Relaxed structures from a DFT study of interstitial Zn in MgAl2O4 (Fd-3m)

They can include metastable forms and reference structures, such as a clean host or a free molecule. Learned potentials proposed many of the starting structures, and made any amorphous part.

A periodic cell (Al24Mg12O48Zn, charge +2), relaxed in r2SCAN with forces of up to 0.11 eV/Å left:
85
Lattice="-8.0847 -4.0424 4.0424 -4.0424 4.0424 8.0847 -4.0424 8.0847 -4.0424" pbc="T T T"
Al -4.015 6.072 -2.078
O -5.923 6.195 -1.966
Al -6.049 8.069 -2.023
O -4.182 6.259 -0.228
O -9.868 3.851 -0.146
O -5.923 7.995 -0.135
Al -2.007 2.014 -0.014
Al -7.989 4.009 -0.003
Al -6.06 6.086 -0.033
O -3.893 1.921 0.147
O -6.085 4.172 0.124
O -7.937 5.938 0.119
Mg -10.942 4.958 0.841
Mg -7.013 0.998 1.045
Mg -7.013 9.114 1.006
O -3.891 0.139 1.934
O -10.181 1.918 1.931
O -2.057 1.968 1.932
O -7.914 4.157 1.913
O -6.093 5.959 1.897
Al -10.071 0.014 2.037
Al -4.036 2.015 2.05
Al -6.009 4.068 2.031
Al -8.01 6.053 2.021
Al -10.012 8.095 2.04
O -5.902 2.167 2.147
O -12.192 4.069 2.1
O -10.032 6.151 2.138
O -8.137 7.95 2.124
O -8.165 -0.1 2.179
O -3.973 3.963 2.152
Zn -12.266 6.248 2.444
Mg -9.024 3.03 3.032
Mg -4.99 -0.995 3.062
Mg -5.011 7.065 3.07
O -5.896 3.957 3.941
O -8.133 6.151 3.922
O -9.924 7.946 3.935
O -8.156 -1.896 4.014
Al -8.016 0.031 4.033
O -4.118 2.154 3.954
Al -8.024 8.074 4.048
O -9.964 -0.087 4.064
Al -6.015 2.037 4.066
Al -12.089 4.036 4.084
Al -4.025 4.06 4.141
Al -9.998 6.029 4.11
O -7.911 9.994 4.145
O -6.128 0.119 4.181
O -7.923 1.915 4.193
O -10.16 4.099 4.183
O -11.911 5.91 4.233
O -6.127 8.179 4.181
Mg -11.235 1.177 4.882
Mg -11.083 9.056 5.026
Mg -7.026 5.057 5.082
O -7.965 0.071 5.983
O -6.137 1.9 5.988
O -11.956 4.096 5.973
O -3.886 4.157 6.026
O -10.142 5.915 5.988
O -7.928 8.198 5.974
Al -8.014 2.055 6.097
Al -10.066 4.02 6.088
Al -12.061 6.044 6.101
Al -14.057 8.041 6.06
O -9.966 1.989 6.195
O -8.166 3.921 6.19
O -13.959 6.132 6.183
O -5.914 6.196 6.217
O -12.146 7.946 6.187
Mg -9.931 -0.121 6.403
Mg -5.021 3.025 7.109
Mg -9.051 7.067 7.084
O -8.161 2.138 7.994
O -9.958 3.91 7.99
O -12.151 6.136 7.994
Al -8.05 4.046 8.105
Al -14.067 6.022 8.081
Al -10.068 2.045 8.186
O -6.142 4.174 8.21
O -10.19 0.13 8.258
O -11.981 1.925 8.259
O -10.171 1.91 10.071
Al -12.078 2.022 10.15

A periodic cell (Al24Mg12O48Zn), relaxed in r2SCAN with forces of up to 0.17 eV/Å left:
85
Lattice="-8.0847 -4.0424 4.0424 -4.0424 4.0424 8.0847 -4.0424 8.0847 -4.0424" pbc="T T T"
Al -4.036 6.044 -2.091
O -5.924 6.121 -1.987
O -5.864 7.869 -0.253
O -4.1 6.144 -0.177
Al -2.086 1.949 -0.08
Al -6.005 6.01 -0.052
O -9.939 4.005 -0.047
Al -8.04 4.078 0.032
O -3.984 1.883 0.111
O -6.124 4.127 0.127
O -7.917 5.974 0.128
Mg -11.141 5.126 0.97
Mg -7.098 1.033 1.09
Mg -6.201 8.861 1.246
O -2.057 1.81 1.736
Al -2.006 -0.056 1.922
O -3.938 0.086 1.923
O -10.225 1.916 1.891
O -6.054 5.892 1.903
O -12.188 3.904 2.04
O -7.919 4.159 1.953
Al -7.993 6.071 2.019
O -8.273 -0.111 2.132
Al -3.931 1.977 2.065
Al -5.992 4.01 2.053
O -9.972 6.244 2.1
O -5.913 2.087 2.237
O -4.111 3.881 2.177
O -7.702 7.914 2.154
Mg -9.162 3.078 2.987
Mg -5.087 -0.957 3.119
Mg -5.02 7.022 3.092
O -3.229 2.215 3.836
O -9.982 8 3.843
O -8.302 -1.957 3.89
O -10.131 -0.154 3.879
Al -12.077 4.02 3.918
O -8.195 6.174 3.913
Al -8.297 -0.058 4.046
O -5.915 3.857 3.99
Al -10.106 6.093 4.011
Al -8.022 8.096 3.993
Al -6.349 2.014 4.085
Al -3.921 3.985 4.097
O -10.248 4.19 4.135
O -12.052 5.981 4.125
O -7.951 9.996 4.09
O -6.49 -0.024 4.177
O -8.177 1.904 4.162
O -6.1 8.229 4.157
Zn -4.429 1.157 4.973
Mg -7.116 4.998 5.039
Mg -11.15 9.139 4.962
Mg -11.159 0.984 5.053
O -12.178 4.223 5.9
O -10.239 5.987 5.924
O -7.985 8.181 5.883
O -8.273 0.071 5.988
O -3.91 4.136 5.991
Al -6.095 8.072 6.027
Al -6.43 -0.009 6.076
O -6.539 1.906 6.106
Al -8.33 2.027 6.109
Al -10.194 4.087 6.067
O -6.012 6.145 6.123
Al -12.07 6.192 6.091
O -10.171 2.198 6.197
O -8.326 3.96 6.157
O -12.168 8.064 6.211
O -13.937 6.326 6.271
Mg -5.117 2.968 6.997
Mg -9.075 7.073 7.049
Mg -9.388 -1.111 7.165
O -8.325 2.194 8.011
O -10.102 3.986 7.975
O -12.177 6.229 8.015
Al -8.156 4.051 8.079
O -6.251 4.074 8.108
Al -14.108 6.121 8.116
O -12.04 1.883 8.25
Al -10.173 2.095 8.165
O -10.122 0.276 8.294
Al -12.173 2.008 10.123
O -10.265 1.992 10.085
Al -10.069 0.102 10.166

A periodic cell (Al24Mg12O48Zn, charge -2), relaxed in r2SCAN:
85
Lattice="-8.0847 -4.0424 4.0424 -4.0424 4.0424 8.0847 -4.0424 8.0847 -4.0424" pbc="T T T"
Al -3.983 6.161 -2.014
Al -6.049 8.065 -1.985
O -5.906 6.179 -1.924
O -9.782 4.042 -0.202
Al -7.953 4.03 -0.091
O -4.095 6.168 -0.092
O -5.996 7.906 -0.07
Al -2.026 1.996 -0.017
O -6.045 4.152 0.024
Al -6.005 6.044 -0.037
O -3.924 1.866 0.115
O -7.894 5.906 0.066
Mg -11.167 4.802 0.913
Mg -7.103 1.061 1.047
Mg -7.023 9.058 1.043
O -7.731 3.993 1.792
O -3.919 0.069 1.948
O -2.141 1.875 1.9
Al -5.916 4.028 1.93
O -6.082 5.903 1.854
O -10.126 1.905 1.953
Al -3.998 1.977 2.031
Al -8.011 5.865 1.969
O -8.173 7.756 2.041
O -8.214 -0.126 2.101
O -5.859 2.109 2.072
O -4.033 3.895 2.114
O -9.737 5.305 2.213
O -12.268 4.023 2.303
Mg -9.171 3.302 2.902
Zn -10.879 6.755 3.043
Mg -5.058 -1.027 3.105
Mg -5.138 7.027 3.097
O -9.397 9.128 3.638
O -10.124 -0.177 3.787
O -5.854 3.931 3.818
O -8.201 -1.914 3.937
Al -6.143 2.089 3.912
O -7.826 5.95 3.949
Al -8.186 0.061 4.001
O -8.04 2.05 3.971
O -4.13 2.091 3.955
Al -8.15 7.891 4.021
O -6.234 0.204 4.145
Al -12.167 4.043 4.135
Al -4.008 4.016 4.058
O -6.275 8.279 4.096
O -12.305 5.887 4.225
O -10.239 4.066 4.398
O -7.699 10.723 4.367
Al -9.55 5.744 4.508
Mg -10.923 9.016 4.875
Mg -10.967 1.005 5.053
Mg -6.851 4.786 5.175
O -8.649 0.393 5.696
O -6.329 2.169 5.755
O -7.979 8.263 5.87
Al -5.877 0.394 6.031
Al -8.247 2.11 5.966
O -3.96 4.135 5.968
Al -6.084 8.105 6.008
O -12.126 4.155 6.055
Al -12.162 6.068 6.055
O -5.944 6.144 6.144
O -12.127 7.952 6.074
Al -14.106 8.093 6.068
O -8.286 3.983 6.206
O -10.23 5.829 6.218
O -14.081 6.211 6.212
O -10.158 2.219 6.306
Al -10.265 3.996 6.282
Mg -9.198 -0.927 6.998
Mg -8.982 7.082 7.055
Mg -5.051 2.924 7.157
O -8.196 2.115 7.948
O -12.227 6.167 7.948
O -10.004 3.905 8.13
Al -8.087 4.005 8.13
Al -14.106 6.174 8.116
O -10.225 0.123 8.239
O -12.036 1.902 8.236
Al -10.103 2.014 8.154
O -6.185 4.14 8.189
O -10.217 1.908 10.031
Al -12.131 2.002 10.127

A periodic cell (Al24Mg12O48Zn, charge -1, atomic moments summing to 0.5 μB), relaxed in r2SCAN with forces of up to 0.20 eV/Å left:
85
Lattice="-8.0847 -4.0424 4.0424 -4.0424 4.0424 8.0847 -4.0424 8.0847 -4.0424" pbc="T T T"
Al -4.025 6.043 -2.084
O -5.909 6.115 -1.983
O -5.849 7.871 -0.254
O -4.094 6.144 -0.174
Al -2.093 1.919 -0.091
O -9.925 4.013 -0.034
Al -8.024 4.08 0.035
Al -6.003 6.013 -0.046
O -3.978 1.864 0.102
O -6.108 4.12 0.127
O -7.902 5.955 0.133
Mg -11.145 5.143 0.958
Mg -7.11 1.021 1.089
Mg -6.253 8.909 1.215
O -2.051 1.788 1.727
Al -1.992 -0.072 1.897
O -3.904 0.048 1.857
O -10.215 1.913 1.9
O -6.029 5.866 1.906
O -12.175 3.908 2.043
O -7.914 4.161 1.959
Al -7.986 6.073 2.018
O -8.292 -0.108 2.136
Al -3.931 1.926 2.111
Al -5.982 3.991 2.06
O -9.975 6.244 2.107
O -5.935 2.083 2.218
O -4.108 3.853 2.192
O -7.663 7.874 2.169
Mg -9.167 3.09 2.985
Mg -5.028 7.028 3.085
Mg -5.05 -0.838 3.197
O -3.18 2.24 3.833
O -9.983 8.009 3.835
O -8.328 -1.955 3.893
O -10.166 -0.165 3.878
Al -12.082 4.028 3.92
O -8.197 6.166 3.922
O -5.913 3.832 3.992
Al -10.105 6.102 4.007
Al -8.017 8.11 3.975
Al -8.349 -0.059 4.062
O -8.21 1.899 4.148
Al -6.351 1.957 4.084
Al -3.915 3.964 4.135
O -10.254 4.197 4.137
O -12.051 5.992 4.125
O -7.933 10.005 4.129
O -6.587 -0.052 4.198
O -6.09 8.238 4.162
Zn -4.429 1.164 4.971
Mg -7.109 4.98 5.036
Mg -11.149 9.159 4.956
Mg -11.181 0.97 5.066
O -12.177 4.231 5.9
O -10.242 5.993 5.922
O -7.986 8.176 5.88
O -8.323 0.069 6.003
O -3.877 4.205 6.019
Al -6.105 8.066 6.024
Al -6.446 0.009 6.06
O -6.606 1.899 6.079
Al -8.366 2.019 6.094
O -8.345 3.962 6.143
Al -10.205 4.092 6.068
O -6.018 6.147 6.112
Al -12.07 6.201 6.088
O -10.196 2.202 6.194
O -12.152 8.075 6.214
O -13.916 6.345 6.275
Mg -5.065 2.891 6.896
Mg -9.066 7.062 7.05
Mg -9.412 -1.112 7.173
O -8.334 2.191 7.994
O -10.105 3.993 7.969
O -12.171 6.233 8.018
Al -8.135 4.036 8.056
O -6.216 4.042 8.061
Al -14.108 6.129 8.117
Al -10.172 2.113 8.186
O -10.113 0.3 8.314
O -12.038 1.895 8.253
Al -12.158 2.031 10.133
O -10.233 2.045 10.111
Al -10.054 0.136 10.182

A periodic cell (Al24Mg12O48Zn, charge +1, atomic moments summing to 0.8 μB), relaxed in r2SCAN with forces of up to 0.12 eV/Å left:
85
Lattice="-8.0847 -4.0424 4.0424 -4.0424 4.0424 8.0847 -4.0424 8.0847 -4.0424" pbc="T T T"
Al -4.03 6.064 -2.06
Al -6.045 8.062 -2.026
O -5.953 6.17 -1.947
O -4.192 6.225 -0.186
O -9.917 3.902 -0.109
O -5.924 7.992 -0.128
Al -1.992 2.002 -0.016
Al -8.018 4.032 0.015
Al -6.061 6.078 -0.029
O -3.905 1.902 0.115
O -6.099 4.163 0.125
O -7.925 5.947 0.122
Mg -11.019 5.029 0.928
Mg -7.012 1.006 1.034
Mg -7.004 9.13 1.005
O -3.91 0.107 1.918
O -10.182 1.91 1.941
O -2.162 1.941 1.913
O -7.902 4.156 1.92
O -6.095 5.958 1.905
Al -10.068 0.017 2.03
Al -4.04 1.993 2.03
Al -6.008 4.065 2.025
Al -7.999 6.065 2.033
Al -10.01 8.093 2.036
O -5.894 2.164 2.133
O -12.199 3.916 2.096
O -3.983 3.963 2.142
O -9.886 6.15 2.145
O -8.116 7.979 2.137
O -8.168 -0.079 2.156
Zn -12.289 6.284 2.555
Mg -9.027 3.037 3.02
Mg -4.996 -1.016 3.06
Mg -5.021 7.065 3.075
O -8.153 -1.901 3.884
O -4.12 2.148 3.941
O -5.887 3.959 3.931
O -9.925 7.948 3.941
Al -8.006 0.018 4.028
O -8.111 6.167 3.954
O -9.959 -0.092 4.062
Al -6.008 2.037 4.057
Al -12.09 4.019 4.085
Al -4.016 4.05 4.118
Al -9.987 6.028 4.112
Al -8.02 8.081 4.051
O -6.117 0.117 4.17
O -7.904 1.931 4.156
O -10.157 4.093 4.187
O -6.123 8.196 4.179
O -7.921 9.986 4.154
O -11.895 5.886 4.321
Mg -11.215 1.166 4.899
Mg -11.101 9.048 5.025
Mg -7.02 5.046 5.082
O -7.94 0.189 5.963
O -6.104 1.924 5.968
O -11.952 4.079 5.995
O -3.888 4.152 5.993
O -10.128 5.908 6.009
O -7.929 8.201 5.98
Al -7.994 2.063 6.077
Al -10.066 4.017 6.09
Al -12.061 6.042 6.134
Al -14.073 8.056 6.069
O -9.964 1.998 6.191
O -8.164 3.914 6.18
O -13.97 6.151 6.206
O -5.933 6.206 6.198
O -12.165 7.954 6.208
Mg -9.903 -0.149 6.373
Mg -4.999 3.032 7.109
Mg -9.049 7.074 7.085
O -8.156 2.14 7.984
O -9.961 3.904 7.986
O -12.171 6.156 8.011
Al -8.05 4.038 8.098
Al -14.091 6.052 8.1
O -10.185 0.126 8.236
O -11.978 1.919 8.239
Al -10.06 2.038 8.164
O -6.143 4.161 8.199
O -10.165 1.912 10.037
Al -12.083 2.029 10.117

A periodic cell (Al24Mg12O48Zn), relaxed in r2SCAN with forces of up to 0.17 eV/Å left:
85
Lattice="-8.0847 -4.0424 4.0424 -4.0424 4.0424 8.0847 -4.0424 8.0847 -4.0424" pbc="T T T"
Al -4.028 6.081 -2.043
O -6.058 6.181 -1.928
O -4.139 6.158 -0.153
O -9.978 3.904 -0.112
O -5.824 7.989 -0.12
Al -2.034 2.046 0.003
Al -6.032 6.059 0.026
O -3.927 1.966 0.095
Al -8.045 3.964 0.052
O -6.12 4.115 0.138
O -7.918 5.769 0.114
Mg -11.09 5.092 0.952
Mg -7.017 9.094 1.006
Mg -7.042 0.998 1.067
O -3.901 0.125 1.738
O -10.213 1.924 1.901
O -2.147 1.934 1.925
O -7.951 4.119 1.947
O -6.154 5.961 1.915
Al -10.11 0.021 2.025
Al -1.998 0.048 2.005
Al -4.049 2.048 2.044
Al -6.053 4.052 2.043
Al -8.07 6.058 2.013
O -12.217 3.932 2.08
O -9.978 6.168 2.118
O -8.233 -0.068 2.157
O -5.952 2.148 2.185
O -4.16 3.965 2.155
O -8.14 7.981 2.229
Mg -4.34 -1.781 2.278
Mg -9.116 3.047 3.03
Mg -5.056 7.099 3.032
Zn -4.636 -0.137 3.833
O -10.045 -0.076 3.945
O -8.178 6.138 3.94
O -9.938 7.905 3.901
O -8.237 -1.867 3.963
O -4.156 2.266 4.002
Al -12.091 4.05 4.02
O -5.98 3.98 3.959
Al -10.074 6.036 4.025
Al -8.194 0.048 4.088
Al -6.143 2.104 4.101
Al -4.068 4.103 4.072
O -11.99 5.977 4.148
Al -8.046 8.063 4.053
O -8.066 1.99 4.224
O -10.218 4.154 4.158
O -6.154 8.211 4.164
O -7.98 9.998 4.154
O -6.437 0.222 4.256
Mg -10.99 8.987 4.903
Mg -11.139 1.033 5.076
Mg -7.077 5.068 5.09
O -12.009 4.16 5.948
O -10.21 5.973 5.945
O -7.987 8.214 5.938
O -6.221 1.939 6.035
O -3.945 4.201 5.991
Al -12.11 6.068 6.047
Al -6.106 0.002 6.09
O -8.05 0.151 6.063
Al -8.123 2.029 6.107
Al -10.123 4.056 6.078
O -10.02 2.149 6.214
O -8.21 3.938 6.194
O -14.003 6.195 6.163
O -5.964 6.211 6.183
O -12.221 8.082 6.152
Mg -9.143 -1.013 7.121
Mg -5.033 3.051 7.076
Mg -9.082 7.088 7.064
O -10.008 3.956 7.964
Al -8.078 4.115 8.029
O -12.202 6.159 7.959
Al -10.162 2.048 8.093
O -8.214 2.142 8.099
Al -14.141 6.062 8.083
O -10.24 0.141 8.215
O -12.043 1.953 8.219
O -6.143 4.194 8.157
O -10.233 1.914 9.997
Al -10.148 -0.002 10.113
Al -12.12 2.074 10.151

A periodic cell (Al24Mg12O48Zn), relaxed in r2SCAN with forces of up to 0.20 eV/Å left:
85
Lattice="-8.0847 -4.0424 4.0424 -4.0424 4.0424 8.0847 -4.0424 8.0847 -4.0424" pbc="T T T"
Al -4.058 6.094 -2.009
O -5.966 6.197 -1.915
O -10.004 3.969 -0.113
O -4.163 6.191 -0.124
O -5.975 7.988 -0.103
Al -8.091 4.053 -0.008
Al -6.066 6.065 -0.016
Al -2.061 2.09 0.052
O -6.186 4.144 0.056
O -7.984 5.974 0.14
O -3.966 1.971 0.151
Mg -7.093 1.068 1.033
Mg -11.117 5.025 1.034
Mg -7.09 9.07 1.054
O -6.085 5.882 1.847
O -10.235 1.979 1.92
O -7.955 4.125 1.882
O -3.952 0.153 1.955
O -2.14 1.95 1.955
Al -6.005 4.038 1.955
Al -2.049 0.036 2.061
Al -10.073 0.054 2.081
Al -4.042 2.047 2.056
O -5.945 2.157 2.144
O -4.086 3.928 2.106
O -12.265 3.968 2.146
Al -7.977 5.98 2.076
O -8.203 -0.063 2.153
O -9.958 6.117 2.19
O -7.734 7.766 2.368
Zn -9.211 9.258 2.92
Mg -5.042 -0.99 3.032
Mg -9.109 3.094 3.043
Mg -5.128 7.067 3.034
O -5.881 4.054 3.788
O -8.188 -1.889 3.965
O -10.001 -0.064 3.952
Al -8.146 0.087 4.008
O -4.16 2.162 3.975
Al -4.018 4.104 4.007
O -8.127 5.906 4.025
O -6.237 0.145 4.09
Al -6.068 2.171 4.066
Al -12.16 4.054 4.061
O -8.002 10.173 4.148
O -7.999 1.965 4.157
O -10.27 4.126 4.196
O -12.012 5.975 4.166
Al -10.075 5.981 4.172
Al -7.906 7.697 4.243
O -6.119 8.21 4.27
O -9.785 7.769 4.401
Mg -11.123 1.067 5.061
Mg -11.096 9.07 5.059
Mg -6.957 4.8 5.196
Al -6.327 -0.288 5.829
O -6.327 2.757 5.828
O -8.063 0.145 5.919
O -3.871 4.253 5.909
O -12.097 4.148 5.966
O -7.887 8.207 6.03
Al -8.09 2.175 6.084
Al -10.2 4.039 6.146
O -10.304 5.886 6.063
Al -12.167 6.069 6.084
O -10.01 2.157 6.207
O -14.066 6.199 6.186
O -5.935 6.169 6.218
O -12.256 7.99 6.175
O -8.367 4.056 6.271
Mg -9.117 7.066 7.029
Mg -9.123 -0.991 7.111
Mg -5.022 3.498 7.133
O -8.178 2.162 7.992
O -12.274 6.191 7.988
Al -10.098 2.051 8.111
O -10.05 3.931 8.065
Al -8.149 4.104 8.134
Al -14.16 6.095 8.097
O -10.197 0.156 8.201
O -12.003 1.972 8.188
O -6.247 4.252 8.283
O -10.197 1.952 10.012
Al -10.093 0.037 10.103
Al -12.101 2.091 10.093

A periodic cell (Al24Mg12O48Zn, charge -1, atomic moments summing to 0.5 μB), relaxed in r2SCAN with forces of up to 0.23 eV/Å left:
85
Lattice="-8.0847 -4.0424 4.0424 -4.0424 4.0424 8.0847 -4.0424 8.0847 -4.0424" pbc="T T T"
O -5.9 6.31 -2.176
Al -3.918 6.07 -2.088
Al -6.389 6.244 -0.459
O -10.047 3.886 -0.171
O -5.919 7.989 -0.229
Al -2.036 2.05 -0.069
O -3.947 1.928 0.114
Al -8.182 3.888 0.057
O -8.07 5.904 0.123
O -6.448 3.482 0.485
Mg -11.068 5.074 0.95
Mg -7.072 1.113 0.957
Zn -5.073 5.244 0.994
Mg -7.053 9.005 1.007
O -10.119 1.811 1.691
O -3.883 0.09 1.909
Al -1.914 0.103 1.884
O -2.103 1.933 1.854
Al -4.042 1.993 2.038
O -8.315 4.035 2.001
O -8.148 -0.12 2.084
O -12.19 3.992 2.051
Al -8.2 5.973 2.118
O -8.216 7.903 2.117
Al -10.145 8.038 2.06
O -4.044 3.837 2.163
O -10.061 6.174 2.17
O -5.955 1.942 2.327
Al -6.511 3.746 2.286
O -6.46 5.616 2.435
Mg -5.055 6.949 2.938
Mg -5.124 -0.973 2.991
Mg -9.43 2.872 3.15
O -11.443 2.312 3.67
O -8.182 -1.916 3.889
O -9.955 -0.133 3.857
O -10.031 7.99 3.933
Al -8.079 -0.013 4.011
O -4.099 2.071 3.973
Al -12.013 4.019 4.017
Al -4.027 4.003 4.038
O -8.309 6.208 4.025
Al -8.1 8.052 4.035
O -6.209 8.09 4.043
O -5.964 3.762 4.059
Al -10.135 6.108 4.12
O -7.966 9.956 4.075
O -6.187 0.044 4.217
O -8.006 1.888 4.17
Al -6.012 1.908 4.155
O -10.126 4.295 4.244
O -12.025 5.955 4.154
Mg -7.084 5.074 4.986
Mg -11.14 9.079 5.027
Mg -10.863 1.016 5.077
O -3.923 4.142 5.936
O -12.014 4.152 5.925
O -7.967 8.202 5.933
O -8.017 0.104 5.958
O -6.173 1.851 6.007
Al -12.151 6.038 6.042
O -10.256 6.019 6.027
Al -6.032 8.056 5.958
Al -8.069 2.037 6.078
Al -10.086 4.106 6.096
O -14.064 6.161 6.079
O -5.942 6.171 6.117
O -9.931 2.188 6.218
O -8.158 3.956 6.186
O -12.239 7.968 6.189
Mg -9.101 -1.035 7.077
Mg -5.048 3.032 7.057
Mg -9.168 7.192 7.162
O -12.361 6.046 7.876
O -8.181 2.156 7.988
O -9.984 3.958 7.998
Al -14.178 5.965 7.958
Al -10.1 2.038 8.087
Al -8.077 4.069 8.067
O -6.161 4.218 8.11
O -10.186 0.116 8.188
O -12.004 1.878 8.192
O -10.209 1.9 9.983
Al -10.105 -0.016 10.079
Al -12.12 2.018 10.072

A periodic cell (Al24Mg12O48Zn, charge -1, atomic moments summing to 0.6 μB), relaxed in r2SCAN with forces of up to 0.25 eV/Å left:
85
Lattice="-8.0847 -4.0424 4.0424 -4.0424 4.0424 8.0847 -4.0424 8.0847 -4.0424" pbc="T T T"
Al -2.053 4.077 -2.003
Al -4.054 6.117 -2.005
O -5.922 6.249 -1.853
O -4.144 6.227 -0.081
O -5.95 8.03 -0.061
Al -2.032 2.036 -0.01
O -10.072 3.959 -0.035
Al -8.143 4.065 0.038
Al -6.059 6.116 0.028
O -3.921 1.964 0.13
O -6.185 4.185 0.077
O -7.965 5.965 0.098
Mg -11.19 5.211 1.033
Mg -7.16 9.149 1.009
Mg -7.125 1.065 1.067
Al -9.923 7.922 1.729
O -10.25 1.94 1.934
O -2.066 1.991 1.885
O -7.936 4.144 1.915
O -6.143 5.94 1.922
O -3.858 0.304 2.029
Al -3.973 2.118 2.012
Al -6.042 4.044 1.998
O -8.254 -0.107 2.092
Al -2.006 0.084 2.056
O -5.92 2.179 2.084
O -4.158 4.001 2.105
Al -8.014 6.023 2.062
O -8.079 7.866 2.131
O -12.227 3.991 2.158
O -9.854 6.073 2.158
Mg -4.945 -1.108 2.764
Mg -9.155 3.11 2.965
Mg -5.088 7.117 3.048
O -8.289 -1.999 3.805
O -4.069 2.218 3.842
O -9.98 -0.069 3.944
O -6.099 0.052 3.894
O -5.98 3.916 3.923
Al -8.033 -0.096 3.952
Al -5.957 1.966 3.964
Al -4.067 4.07 4.037
O -8.177 6.179 3.981
O -9.929 7.995 3.988
Al -8.077 8.103 4.049
O -7.968 1.918 4.051
Al -12.143 4.084 4.07
Al -10.104 6.104 4.06
O -10.211 4.179 4.218
O -12.019 5.952 4.176
O -6.2 8.23 4.175
O -8.006 10.017 4.176
Mg -11.117 1.054 5.054
Mg -7.059 5.074 5.051
Mg -11.091 9.035 5.37
O -7.717 -0.491 5.68
O -5.685 1.665 5.737
Al -8.368 2.426 5.723
O -4.051 4.119 5.929
O -12.085 4.23 5.995
O -10.299 6.056 5.993
O -7.994 8.242 5.991
Al -12.216 6.117 6.081
O -10.133 2.29 6.197
Al -10.232 4.194 6.173
O -8.321 4.152 6.209
O -14.116 6.203 6.203
O -6.036 6.222 6.158
O -12.354 7.973 6.274
Mg -9.049 -0.947 7.098
Mg -5.145 2.966 7.055
Mg -9.082 7.085 7.091
Zn -7.578 1.03 7.189
O -10.057 4.01 8.03
O -12.299 6.198 8.021
Al -14.202 6.103 8.111
O -10.289 0.146 8.217
O -12.083 1.931 8.192
Al -10.125 2.05 8.2
Al -8.112 4.087 8.219
O -6.213 4.156 8.201
O -8.378 2.368 8.797
O -10.407 1.87 10.087
Al -12.232 1.99 10.072
Al -10.225 0.018 10.154

A periodic cell (Al24Mg12O48Zn, charge -2), relaxed in r2SCAN with forces of up to 0.13 eV/Å left:
85
Lattice="-8.0847 -4.0424 4.0424 -4.0424 4.0424 8.0847 -4.0424 8.0847 -4.0424" pbc="T T T"
Al -6.175 8.002 -1.984
O -5.954 6.165 -1.909
Al -3.833 6.238 -1.945
O -2.753 4.841 -1.292
O -9.897 4.078 -0.383
Al -8.041 4.154 -0.139
O -6.08 7.972 -0.083
O -7.974 5.992 0.046
Al -6.057 6.091 0.003
O -4.236 6.301 -0.031
O -3.973 1.854 0.118
Al -1.97 1.901 0.131
O -6.15 4.227 0.122
Mg -7.47 0.878 1.005
Mg -7.129 9.145 0.991
Mg -10.985 4.774 1.081
O -10.277 2.859 1.621
O -7.963 4.16 1.809
O -4.054 0.031 1.871
Al -8.126 6.021 1.949
O -6.216 5.986 1.915
O -2.277 1.728 2.021
Al -4.111 1.967 2.012
O -6.052 2.098 1.989
Al -6.1 4.092 1.997
O -10.035 6.175 2.017
O -4.213 3.912 2.088
O -8.181 7.94 2.094
O -12.409 4.011 2.159
O -8.214 -0.287 2.328
Mg -5.147 -1.059 3.006
Mg -9.07 3.116 3.034
Mg -5.152 7.157 3.048
O -8.372 5.931 3.775
O -9.999 7.924 3.842
O -4.255 2.119 3.89
O -6.032 3.926 3.894
Al -10.198 6.017 3.944
O -8.09 -2.143 4.008
Al -6.134 2.019 4.01
Al -4.104 4.048 3.979
Al -12.26 4.098 4.036
O -12.111 5.992 4.047
Al -8.119 7.874 4.002
O -6.184 0.115 4.139
O -8.017 1.883 4.132
O -10.342 4.117 4.09
Al -8.086 -0.13 4.161
O -7.897 9.86 4.171
O -9.784 -0.429 4.629
Mg -11.115 0.933 4.82
Mg -7.133 5.162 5.038
Mg -11.031 9.108 4.961
Al -5.981 7.776 5.68
O -10.293 5.861 5.832
O -6.149 1.947 5.928
O -3.918 4.071 5.896
O -12.116 4.192 5.908
Al -12.138 6.108 5.944
Al -6.037 0.001 6.034
O -7.857 0.166 6.036
Al -8.1 2.028 6.039
Al -10.199 4.005 5.954
O -12.213 8.02 5.977
O -10.062 2.132 6.12
O -8.246 3.925 6.126
O -14.022 6.194 6.134
O -5.907 6.017 6.327
Zn -8.411 7.723 6.388
Mg -9.198 -0.976 6.816
Mg -5.013 2.985 7.109
Mg -9.888 6.368 7.702
O -11.912 6.398 7.805
O -8.26 2.14 7.934
O -10.094 4.031 7.916
Al -10.189 2.031 8
Al -14.098 6.252 8.046
O -10.275 0.104 8.074
Al -8.123 4.005 8.053
O -12.097 1.911 8.196
O -6.224 4.053 8.211
O -13.371 4.633 8.359
Al -10.053 0.015 9.935
O -10.241 1.91 9.878
Al -12.093 1.886 10.216
